Calculated properties

formula & symmetry & case & theory & remark & result & experiment \\
\hline
2H-AgGaO$_{2}$ & - & - & WC & - & volume 12.1 Å³ per atom & AgGaO2 (Pna21): volume = 13.59 Å³/atom (293 K, diffraction) \\
hcp Mg & P6$_{3}$/mmc, No. 194 & biaxially strained by -1.5% in the (0001) plane & PET-OMAD-S (machine-learned potential) & - & energy relative to the unstrained cell 2.555 meV/atom; mean in-plane stress, positive in tension -1.274 GPa & - \\
hexagonal HfWRuC & P$\bar{6}$m2, No. 187 & - & GGA-PBE & doubtful: it includes the strain energy of another functional's geometry & energy of formation -0.33 eV per atom & - \\
hexagonal BaScGeH & P$\bar{6}$m2, No. 187 & - & GGA-PBEsol & - & shear modulus (Hill average) 28.67 GPa; Young's modulus (Hill average) 72.31 GPa; Poisson's ratio (Hill average) 0.261; longitudinal speed of sound in a polycrystal 4.271 km/s; transverse speed of sound in a polycrystal 2.428 km/s; elastic Debye temperature 287.5 K & - \\